formula  symmetry  case  functional  remark  E_form [eV atom⁻¹]  observed
Y2Co3RuSi2Ge2  Pmm2  1 + 1 superlattice  PET-OMat-S (machine-learned potential)  -  -0.72  -
trigonal BiZnCaH  P3m1, trigonal  -  GGA-PBEsol  -  -0.45  -
NiAs-type SnIr  -  -  LDA  doubtful: it includes the strain energy of another functional's geometry  -0.09  -
orthorhombic PdCoB2  Pmc21, orthorhombic  1/1 superlattice  PET-OMat-S (machine-learned potential)  -  -0.10  -
tetragonal InPtBaGe2  I4mm, tetragonal  -  r²SCAN  -  -0.66  -
monoclinic Al2CuLiSe2S2  C2, monoclinic  1/1 superlattice  GGA-PBEsol  -  -0.93  -
TaMnO2F4  P4/mmm  1 + 1 superlattice  LDA  doubtful: it includes the strain energy of another functional's geometry  -2.75  -
trigonal ordered ZrSnS2.5SeTe0.5  P3m1, trigonal  2/2 superlattice  HSE06+D3(BJ)  doubtful: it includes the strain energy of another functional's geometry  -1.04  -
WFePt2  P4/mmm  -  GGA-PBEsol  -  -0.23  -
Fe3Si  Pm-3n  -  GGA-PBEsol  -  -0.32  Fe3Si (Fm-3m): formation enthalpy -103.2 kJ/mol, or -0.2674 eV/atom (298 K, calorimetry by Sommer)
trigonal MoTiS2Se2  P3m1, trigonal  -  r²SCAN+rVV10  -  -1.09  -
IrPtSi2  Pmc21  3 + 3 superlattice  GGA-PBEsol  -  -0.77  -
rhombohedral BiInTe2  R-3m, rhombohedral  -  N12  -  -0.20  -
Zr6CN  P312  -  PET-OMAD-S (machine-learned potential)  -  -0.76  -
orthorhombic ordered YSi1.5Ge1.5  Amm2, orthorhombic  1/1 superlattice  AM05  doubtful: it includes the strain energy of another functional's geometry  -0.47  -
SrYO2I  I4mm  -  MACE-MPA-0 (machine-learned potential)  -  -2.89  -